- orthorhombic Nd₃Rh₃Si (space group Cmcm, #63): r2SCAN bulk modulus 96 GPa
- trigonal AgAlS₂ (space group P3m1, #156): r2SCAN bulk modulus 84 GPa
- orthorhombic Sc₄Sb₃Te (space group Cmmm, #65): r²SCAN+rVV10 bulk modulus 72 GPa
- LiNbO3-type MgSnO₃: r2SCAN bulk modulus 176 GPa
- orthorhombic BaSiN₂ (space group Cmce, #64): r2SCAN bulk modulus 103 GPa
- hexagonal BaCuBi (space group P6₃/mmc, #194): r2SCAN bulk modulus 43 GPa
- hexagonal Hf₂CdN (space group P6₃/mmc, #194): r2SCAN bulk modulus 144 GPa
- rhombohedral Ca₄TeSe₃ (space group R3m, #160): r²SCAN+rVV10 bulk modulus 34 GPa
- NaCl-type HfC: PBEsol bulk modulus 249 GPa; vs experimental value: bulk modulus 241 GPa (298 K)
- LiZn3Se4 (space group I-42m): r²SCAN+rVV10 bulk modulus 52 GPa
- monoclinic CaBi₄O₉ (space group P2/c, #13): r²SCAN+rVV10 bulk modulus 84 GPa
- B2 ZrCo: r2SCAN bulk modulus 133 GPa; vs experimental value: bulk modulus 140 GPa (polycrystal, 296 K, ultrasonic)
- Cr3Si-type V₃Pt: r2SCAN bulk modulus 212 GPa
- rhombohedral Zr₅Bi (space group R32, #155): r2SCAN bulk modulus 98 GPa
- orthorhombic Sr₂NiIr₂ (space group Immm, #71): r2SCAN bulk modulus 94 GPa
- orthorhombic KTiNbO₅ (space group Pnma, #62): r²SCAN+rVV10 bulk modulus 81 GPa